Within DFT (PBEsol), the (100) face of MnP-type NiSi (space group Pnma, orthorhombic) (13.0 Å thin film) is found to have a density of electronic states g(E) within roughly 0.2 eV on either side of the Fermi level of 0.453 states/eV per atom.

Within DFT (PBE), substitutional fluorine on the oxygen site (F_O) in MgO (1 in every 16 substituted) (remark: doubtful) is found to have a total spin moment per cell of 0.000 Bohr magnetons and a largest on-site spin moment of 0.000 Bohr magnetons.

Within PBE+D3(BJ), a sheet of SnGeSb4Te8 (space group Cm) (2 layers) (remark: doubtful) is found to have a WF of 4.95 eV.

Within DFT (PBE), a neutral tungsten-site vacancy (V_W) in a sheet of WS2 (36 atoms/cell) is found to have a thickness t measured between outermost atomic centres of 3.158 Å, a mean outward NN displacement Δr around the defect of 0.062 Å and a maximum change in position of a host atom of 0.077 Å.

Within PET-OMat-S (machine-learned potential), a sheet of NbSnSeS3 (space group Pm) (1 layer) (remark: doubtful: it includes the strain energy of another functional's geometry) is found to have a ΔH_f of -0.60 eV per atom.

Within PET-OMat-S (machine-learned potential), a neutral lanthanum-site vacancy (V_La) in pyrochlore Ti2La2O7 (pure-element reservoirs, 44-atom supercell) is found to have an energy of formation of 11.71 eV.

The (11-20) surface of Sc2V (space group P-6m2) (4.7 Å film) was studied in DFT (PBEsol), where its mean nearest-neighbour distance equals 2.635 Å, its slab thickness between the outermost nuclei equals 2.843 Å and its smallest interatomic separation equals 2.574 Å.

Within DFT (PBEsol), the (10-10) face of VAlC2 (space group P63mc, hexagonal) (5.7 Å thin film) is found to have a mean nearest-neighbour distance of 1.949 Å, a slab thickness between the outermost nuclei of 4.723 Å and a smallest interatomic separation of 1.888 Å.

Within DFT (PBEsol), B2NAs (space group C2/m, monoclinic) is found to have a lattice parameter along the a axis of 12.80 Å, a b-axis lattice constant of 2.618 Å, a c-axis lattice parameter of 5.346 Å, a crystallographic density D_x of 4.264 g cm⁻³, a mean nearest-neighbour distance of 1.628 Å and a β (conventional cell) of 106.0 deg.

The (100) face of ordered NiGe0.5Si0.5 (space group Pmn21, orthorhombic) (5.1 Å thin film) was studied in DFT (LDA), where its E_surf equals 2.15 J m-2.

Sn3Ni2Pd4 (space group Amm2, orthorhombic) was studied in MACE-MPA-0 (machine-learned potential), where its Debye temperature (elastic) equals 250.4 K.

Substitutional selenium on the antimony site (Se_Sb) (site 3 of 5) in ordered Ga0.8Al0.2Sb (space group Cm, monoclinic) (1 in every 15 substituted) was studied in DFT (r2SCAN) (remark: doubtful: it includes the strain energy of another functional's geometry), where its substitution energy E_sub equals 0.10 eV.

Experimentally, MgZn2O3 (alloy, P63mc) has a band gap of 3.99 eV (film, optical transmission). Within DFT (PBE), MgZn2O3 (space group Imm2) is found to have a theoretical energy gap of 1.42 eV.

Within DFT (PBE), the (11-20) surface of GaAlP2 (space group P3m1) (3.9 Å film) is found to have an E_surf of 0.61 J m-2.

Within DFT (PBE), ordered Al0.5In0.5 (space group P4/mmm, tetragonal) is found to have an atomic volume of 22.2 Å3/atom.

Within PBE+D3(BJ), substitutional cadmium on the indium site (Cd_In) in InN (x_Cd = 5.56%) (remark: doubtful) is found to have a total spin moment per cell of 0.000 Bohr magnetons and a largest on-site spin moment of 0.000 Bohr magnetons.

Within DFT (LDA), a 2D sheet of PbO (space group P4/nmm, tetragonal) (3 ML) is found to have an energy of cleavage of 0.33 J m-2.

Within DFT (r2SCAN), a neutral Al vacancy (next to 1 As and 3 P) in Al2PAs (space group R3m) (28-atom cell) is found to have a theoretical maximum gap around the Fermi energy of 1.271 eV and a theoretical E_LUMO − E_HOMO of 0.291 eV.

The (110) surface of zinc-blende HgSe (space group F-43m) (8.7 Å film) was studied in DFT (r2SCAN), where its mean nearest-neighbour distance equals 2.600 Å, its slab thickness between the outermost nuclei equals 7.019 Å and its smallest interatomic separation equals 2.598 Å.

A 2D sheet of GaCuSTe (space group Pm, monoclinic) (2 ML) was studied in PBE+D3(BJ), where its density of electronic states g(E) within roughly 0.2 eV on either side of the Fermi level equals 0.473 states/eV per atom.

Within DFT (PBEsol), Au2Ag3Eu (space group Cmmm, orthorhombic) (remark: doubtful) is found to have a density of electronic states g(E) within roughly 0.4 eV on either side of the Fermi level of 1.025 states/eV per atom and a spin polarization ratio near the Fermi energy of 59.85 %.

Experiment gives MgSe (F-43m) a band gap of 4.05 eV (zinc blende, 300 K). zinc-blende MgSe (space group F-43m, cubic) was studied in PBEsol+D3, where its theoretical maximum gap around the Fermi energy equals 2.530 eV and its theoretical E_LUMO − E_HOMO equals 2.530 eV.

Measurements on SiO2 (amorphous) find an ionisation energy of 9.4 eV. Within PBE+D3(BJ), the (110) face of orthorhombic tridymite (SiO2) (space group C2221, orthorhombic) (13.2 Å thin film) is found to have an ionization potential (IP) of 6.56 eV.

A neutral Sb vacancy in Ga3SbAs2 (space group P3m1) (24-atom cell) was studied in DFT (LDA) (remark: doubtful), where its total spin moment per cell equals 0.283 Bohr magnetons and its largest on-site spin moment equals 0.063 Bohr magnetons.

The (11-20) face of Sn2GeSeTe2 (space group P3m1, trigonal) (6.4 Å thin film) was studied in DFT (LDA), where its ionization potential (IP) equals 4.91 eV.

Within optB88-vdW, ordered In0.5Al0.5N (space group P3m1, trigonal) is found to have an atomic volume of 13.4 Å3/atom.

The (001) face of Be2Na2O3 (space group P21/c, monoclinic) (4.9 Å thin film) was studied in HSE06@PBE, where its theoretical min. direct gap equals 4.598 eV.

A 2D sheet of Bi2Sb2As3Br3 (space group Cm, monoclinic) (thickness 1 layer) was studied in DFT (LDA) (remark: doubtful), where its ionization potential (IP) equals 5.61 eV.

Within DFT (PBE), ordered Ta0.5Nb0.5C (space group P-6m2, hexagonal) is found to have a density of electronic states g(E) within roughly 0.4 eV on either side of the Fermi level of 0.435 states/eV per atom.

Neutral selenium on the sulfur site (Se_S) (site 2 of 3) in Cd5S3SeTe (space group Cm, monoclinic) (30 atoms/cell) was studied in hybrid DFT (HSE06), where its theoretical maximum gap around the Fermi energy equals 0.700 eV and its theoretical E_LUMO − E_HOMO equals 0.700 eV.

Within DFT (PBE), In substituting for Ge in a sheet of SnGeSe4 (25% In) is found to have a thickness t measured between outermost atomic centres of 3.255 Å, an average distance from the impurity site to the 6 nearest atoms of 2.780 Å and a per-atom area change ΔA/A_0 of 0.580 %.

Within MACE-MPA-0 (machine-learned potential), a neutral Si vacancy in Ge7Si (space group R3m) (32-atom cell, Si-rich) is found to have an energy of formation of 1.85 eV.